Simulation summary

| Compound | Symmetry | System | Theory | Remark | Result | expt. |
|---|---|---|---|---|---|---|
| orthorhombic PbBr2 | Cmce, orthorhombic | atomically thin sheet, layer count 4 | DFT (LDA) | - | conduction band minimum below the vacuum level 4.54 eV | - |
| cubic RbAu | Pm-3m, cubic | (110) slab, d_slab = 14.8 Å | DFT-PBE | - | conduction band minimum below the vacuum level 2.84 eV | - |
| orthorhombic KLiAu2S2 | Amm2, orthorhombic | (010) slab, d_slab = 11.7 Å | HSE06@PBE | doubtful: the cells may differ in a second way, such as a distortion that only some of them made, so their differences needn't come from the stated change | IP 5.16 eV | - |
| CdPSe3 | R-3 | sheet, 2 layers | rev-vdW-DF2 | - | IP 5.84 eV | - |
| PbSn2C3 | P3m1 | Al substituting for Sn (site 2 of 2), 1 in 8 | DFT-PBEsol | doubtful | net spin magnetic moment per cell 0.168 μB; maximum local spin moment 0.008 μB | - |
| rhombohedral BiSbSe3 | R3m, rhombohedral | - | PBE+D3(BJ) | - | calculated ε(lowest unoccupied) − ε(highest occupied) 0.038 eV | - |
| La2Si3N4O3 | P-421m | (100) surface, 11.7 Å film | DFT-PBEsol | - | mean nearest-neighbour distance 1.775 angstrom; slab thickness between the outermost nuclei 10.30 angstrom; closest atom–atom distance 1.582 angstrom | - |
| 3C-GaP | - | (110) slab, d_slab = 3.8 Å | HSE06@PBE | - | IP 6.04 eV | ionisation energy = 6.01 eV ((110) face) |
| Ag2ZnO4 | I41/amd | boron-for-zinc substitution, 1 out of 4 | DFT-PBEsol | - | a 5.719 angstrom; lattice parameter c 10.79 angstrom; ⟨dNN⟩ (dopant site, 4-fold coordination) 1.508 angstrom; relative change in volume per atom -3.218 % | - |
| monoclinic Sr2MgB2O6 | C2/m, monoclinic | (100) slab, d_slab = 8.0 Å | r2SCAN+rVV10 | - | conduction band minimum below the vacuum level 0.81 eV | - |
| monoclinic TaWMo3 | Cm, monoclinic | (010) slab, d_slab = 6.7 Å | DFT-r2SCAN | doubtful: it includes the strain energy of another functional's geometry | surface energy σ 3.22 J/m² | - |
| monoclinic FeRu2Co3Ni6 | Cm, monoclinic | - | DFT-PBEsol | - | E_form 0.08 eV per atom | - |
| rhombohedral HgZn4Se3Te2 | R3m, rhombohedral | (11-20) slab, d_slab = 6.2 Å | DFT (LDA) | - | IP 5.61 eV | - |
| 1T-SnSe2 | - | - | PBE+D3(BJ) | - | hole eff. mass (directional harmonic avg.) 0.551 m₀ | - |
| rhombohedral ScAlO3 | R32, rhombohedral | - | DFT-PBE | doubtful | conduction-band effective mass 1.89 m₀ | - |
| orthorhombic TiTaSiGe | Pmmn, orthorhombic | - | MACE-MPA-0 (machine-learned potential) | - | mean atomic volume 15.9 Å³ per atom | - |
| hexagonal GaN | - | (10-10) slab, d_slab = 11.2 Å | SCAN | doubtful: it includes the strain energy of another functional's geometry | surface energy σ 1.80 J/m² | - |
| tetragonal BaCoFeAs2 | I-4m2, tetragonal | (100) slab, d_slab = 3.9 Å | DFT-PBEsol | doubtful | surface energy σ 1.29 J/m² | - |
| monoclinic Cs2PdPt2S4 | C2/m, monoclinic | - | DFT-r2SCAN | doubtful: it includes the strain energy of another functional's geometry | E_form -0.91 eV per atom | - |
| Si4C3Ge | Cm | (010) surface, 8.1 Å film | PET-OMAD-S (machine-learned potential) | - | surface energy σ 1.25 J/m² | - |
| orthorhombic SnGeS2 | Pmc2_1, orthorhombic | atomically thin sheet, layer count 2 | DFT (LDA) | doubtful | conduction band minimum below the vacuum level 3.32 eV | - |
| tetragonal Ga2BiSe4 | P4/nnc, tetragonal | Zn on the Ga site (Zn_Ga) (site 1 of 2), 1 of 8 replaced | DFT-r2SCAN | - | substitution energy E_sub 1.20 eV | - |
| Zn2SSe | R3m | neutral S interstitial, 28-atom cell, from the pure elements | PBE+D3 | doubtful: it includes the strain energy of another functional's geometry | formation enthalpy 1.97 eV | - |
| MgSiO3 | C2/m | - | DFT-PBE | - | closest atom–atom distance 1.630 angstrom | - |
| orthorhombic Cs2SnBr2I4 | Imm2, orthorhombic | (110) slab, d_slab = 20.6 Å | RPBE | - | conduction band minimum below the vacuum level 5.10 eV | - |
| rock-salt InN | Fm-3m, cubic | - | PBE+D4 | doubtful | average DOS within approximately ±0.4 eV of the Fermi level 0.044 states/eV per atom | - |
| monoclinic Ta2TiCN2 | Pm, monoclinic | - | DFT-r2SCAN | - | a 5.082 angstrom; unit-cell parameter b 2.904 angstrom; lattice parameter c 5.250 angstrom; interaxial angle β in the conventional cell 118.9 degrees | - |
| AlCu | R-3m | (10-10) surface, 6.4 Å film | DFT-PBE | - | work function Φ 4.29 eV | - |
| orthorhombic HfSiO4 | Cmmm, orthorhombic | (010) slab, d_slab = 13.1 Å | rSCAN | - | conduction band minimum below the vacuum level 5.38 eV | - |
| trigonal PtS2 | P-3m1, trigonal | atomically thin sheet, layer count 2 | DFT (LDA) | - | conduction-band effective mass 0.35 m₀ | - |
| ferroelectric LiTaO3 | - | (11-20) slab, d_slab = 7.7 Å | DFT-PBE | doubtful: it includes the strain energy of another functional's geometry | surface energy σ 1.33 J/m² | - |
| orthorhombic In2GaP2As | Imm2, orthorhombic | (010) slab, d_slab = 18.3 Å | DFT-r2SCAN | doubtful: it includes the strain energy of another functional's geometry | surface energy σ 0.76 J/m² | - |